Calculated properties

Task: estimate the SevenNet-0 (machine-learned potential) result for Ga2In2As3Sb [Cm].
Answer: V/N 28.3 Å³/atom

Task: estimate the HSE06 result for TaNaO2 [R3m].
Answer: calculated minimum direct energy gap 2.642 eV

Task: estimate the SCAN+rVV10 result for RbH2I [Pmmn] (remark: doubtful: it relaxed to a cell whose proportions differ from the given one's by over 8%).
Answer: ΔE_f -0.91 eV/atom

Measurements on C4H4O2 (P21) find a = 3.942, b = 7.11, c = 7.878 Å (single crystal, 298 K, single-crystal X-ray diffraction, on the paper's own axes).
Task: estimate the HSE06+D3 result for C4H4O2 [P21] (+2% biaxial strain in the (001) plane).
Answer: a-axis length 3.934 Å, b-axis lattice constant 7.206 Å, c-axis length 7.487 Å, ρ_calc 1.342 g/cm³, average nearest-neighbour interatomic distance 1.124 Å and shortest C–X distance (X in the first shell) 1.091 Å

Q: What does PBEsol give for Sc2InGaO6 [R3] (-0.75% uniaxial strain along [11-20])?
A: The V/N is 11.4 Å³/atom.

Task: estimate the WC result for MnCrHf2 [Fm-3m].
Answer: density of states within about 0.2 eV of the Fermi energy 1.101 states/eV per atom, mean Fermi speed 3.241 10⁵ m/s, spin polarization near E_F -75.11 % and largest on-site spin moment 1.855 μB

Q: What does MGGAC give for GeSSe [Ima2] (on the lattice of SiSSe)?
A: The m_e* is 0.58 m0.

Q: What does MACE-MPA-0 (machine-learned potential) give for NiTiGeSi [Pmn2_1]?
A: The V/N is 13.7 Å³/atom.

Q: What does PBEsol give for HgCuAgSiS4 [I-4]?
A: The V/N is 20.2 Å³/atom.

Q: What does PBEsol give for NaO2Br [C2/c] (remark: doubtful)?
A: The m_e* is 0.74 m0.

Q: What does PBEsol give for Hf3V3GeSi2 [P-62m]?
A: The V/N is 16.5 Å³/atom.

Q: What does SevenNet-l3i5 (machine-learned potential) give for Pb2La [Cmmm] (remark: doubtful: it relaxed to a cell whose proportions differ from the given one's by over 8%)?
A: The shear modulus (VRH average) is 15.18 GPa, the E_VRH is 41.18 GPa, the Poisson's ratio (Voigt–Reuss–Hill average) is 0.356, the longitudinal sound speed in the polycrystalline material is 2.659 km s⁻¹, the polycrystalline shear wave velocity is 1.257 km s⁻¹ and the θ_D from the mean sound velocity is 132.8 K.

Q: What does HSE06 give for NiOF3 [C2/m] (-1.6% uniaxial strain along [010])?
A: The calculated bandgap energy is 0.40 eV.

Q: What does PET-MAD-S 1.6 (machine-learned potential) give for SiGe [I-4m2]?
A: The ΔE_f is 0.44 eV/atom.

Q: What does SevenNet-0 (machine-learned potential) give for Au5Pt [C2/m]?
A: The ΔE_f is 0.01 eV/atom.

Task: estimate the HSE06 result for Al3Ga4N7 [R3m].
Answer: calculated minimum direct energy gap 3.607 eV and hole effective mass m_h* harmonically averaged over directions 0.724 m0

Q: What does r2SCAN give for Al2Cu3CoHf2 [P3m1] (-1.6% uniaxial strain along [11-20])?
A: The a-axis length is 4.131 Å, the c-axis length is 8.011 Å, the ρ_calc is 9.364 g/cm³, the average nearest-neighbour interatomic distance is 2.496 Å, the shortest Cu–X distance (X in the first shell) is 2.456 Å and the distance from copper to the furthest atom in its first coordination sphere is 2.793 Å.

Q: What does MS2 give for Ir5Ni [Cmmm] (+2% biaxial strain in the (001) plane)?
A: The calculated bandgap energy is 0.00 eV.

Q: What does PBEsol give for CaGeC2O6 [R-3]?
A: The V/N is 12.0 Å³/atom.

Q: What does r2SCAN give for RuMnLaBaO6 [I-4]?
A: The net magnetic moment μ is 0.61 Bohr magnetons per atom.

Task: estimate the LDA result for Fe4ReV [F-43m].
Answer: density of states within about 0.2 eV of the Fermi energy 1.298 states/eV per atom, spin polarization near E_F 27.70 %, largest on-site spin moment 0.828 μB, MAE per atom (> 0 for easy axis) 0.000 meV/atom, E_MCA/V (easy axis positive) 0.000 MJ/m³ and orbital moment of the most magnetic element 0.022 μB

Task: estimate the HSE06 result for AlGaBP3 [Cm].
Answer: ρ_calc 3.232 g/cm³, average nearest-neighbour interatomic distance 2.114 Å, a-axis length 12.11 Å, b-axis lattice constant 3.601 Å, c-axis length 5.235 Å and lattice angle β of the conventional cell 115.5 °

Task: estimate the vdW-DF-C09 result for Os9O10 [P-1] (on the lattice of Fe9O10).
Answer: density of states within about 0.4 eV of the Fermi energy 0.543 states/eV per atom

Q: What does EAM (force field) give for TiAl6 [C2/m]?
A: The K_0 is 62 GPa.

Q: What does EAM (force field) give for Pt4Mo [I4/mmm]?
A: The lowest ω_opt(Γ) (< 0 if imaginary) is 57.19 cm⁻¹.

Task: estimate the OFR2 result for Y2N [P6_3mc] (remark: doubtful: it includes the strain energy of another functional's geometry).
Answer: ΔE_f -1.25 eV/atom

Q: What does PBEsol+D3 give for S [P-1] (at 0.5 GPa)?
A: The calculated minimum direct energy gap is 2.115 eV.

Task: estimate the r²SCAN+rVV10 result for MnHgH6 [C2/m].
Answer: ΔE_f 0.39 eV/atom

Task: estimate the LAK result for NbRu5C4 [P4/mmm] (remark: doubtful).
Answer: density of states within about 0.2 eV of the Fermi energy 0.616 states/eV per atom

Q: What does SevenNet-0 (machine-learned potential) give for CuCo9WNb [R3m]?
A: The K_0 is 203 GPa.

Q: What does MACE-MPA-0 (machine-learned potential) give for Ni9Fe2Cr [P4/mmm]?
A: The V/N is 11.2 Å³/atom.

Task: estimate the r2SCAN result for Mo4VNb [P2_1/m] (+2.4% biaxial strain in the (001) plane) (remark: doubtful).
Answer: ΔE vs. the undeformed cell 20.21 meV/atom